[r2SCAN] CrCu63 [Fm-3m], no spin: crystal density = 9.18 g/cm³, cohesive energy of the solid = 3.85 eV atom⁻¹, D(EF) = 0.406 per eV per atom
[r²SCAN+rVV10] Y2SiSe [No. 141]: incompressibility = 75 GPa
[r2SCAN] Pd6B [No. 15], cobalt at an interstitial site: interstitial cobalt binding energy = -2.36 eV, volume change on inserting one Co atom = 18.9 Å³, change in total magnetic moment of the cell on adding one Co atom = 3.66 Bohr magnetons
[RPA, on RPBE's structures] Hf2Ti3C4 [No. 12], (010)-oriented surface, sites: 1: Cl adsorption energy (RPA) = -2.43 eV
[HSE06] CdInAlS4 [No. 82]: theoretical min. direct gap = 3.19 eV
[r2SCAN] FeB-type titanium monosilicide [No. 62]: formation energy per atom = -0.79 eV atom⁻¹; vs experiment: formation enthalpy -164.6 kJ/mol (298 K)
[r²SCAN+U+rVV10] ilmenite-type TiSnO3 [No. 148]: G = 30 GPa, elastic modulus = 73 GPa
[LDA] Hf2Pd2Au [No. 63], (010)-oriented surface: work function Φ = 4.57 eV
[r2SCAN] SrGa2O(BO3)2 [No. 167], (0001)-oriented surface: γ_surf = 0.90 J/m^2
[r2SCAN] Sr5Ca3Si4 [Pm], (101) surface (remark: may be polar): γ_surf = 0.76 J/m^2
[r2SCAN] CuSn2As3 [Cc]: incompressibility = 63 GPa
[r2SCAN] Sc2TiNi3 [No. 71]: incompressibility = 123 GPa
[r2SCAN] ZrVTc2 [No. 225]: incompressibility = 208 GPa
[HSE06] ordered CuIn0.5Ga0.5Se2 [No. 82]: average volume per atom = 23.5 A^3/atom
[r2SCAN] Zr6ZnGa [No. 225]: formation energy per atom = -0.25 eV atom⁻¹
[r²SCAN+rVV10] Ba2SiTe2S2 [P-1]: formation energy per atom = -1.56 eV atom⁻¹
[HSE06] K2Ti4O9 (potassium tetratitanate) [No. 12]: theoretical VBM–CBM gap = 4.81 eV; vs experiment: band gap 3.54 eV (optical absorption edge)
[r2SCAN] HfSe2S [No. 11], (001)-oriented surface: γ_surf = 0.05 J/m^2
[r2SCAN] Li60Ta11NbO60 [C2/m]: average volume per atom = 9.7 A^3/atom
[r²SCAN+rVV10] SrZr(BO3)2 [No. 148]: crystal density = 4.06 g/cm³, decomposition energy ΔEd (compound minus competing phases) = 13 meV atom⁻¹, cohesive energy of the solid = 6.97 eV atom⁻¹
[r2SCAN] Zr4TaAl3 [No. 140], (001)-oriented surface (remark: on (001), O next to Zr, H to Ta and Zr): kinetic barrier to dissociation of surface-bound H2O with the r2SCAN meta-GGA = 0.23 eV, H2O dissociation TS energy (r2SCAN) = -0.923 eV
[r2SCAN] PrZnAl [No. 12], (001)-oriented surface: r2SCAN molecular adsorption energy of CO2 = -1.88 eV
[the study of doping limits (r²SCAN+rVV10, against HSE06's band edges)] CaSb4Te7 [No. 164]: n-type pinning energy below the CBM = 0.563 eV, lowest Fermi level attainable by p-type doping, referenced to the VBM = 0.20 eV
[HSE06] Ba5Ta4O15 [P-3m1]: theoretical min. direct gap = 4.54 eV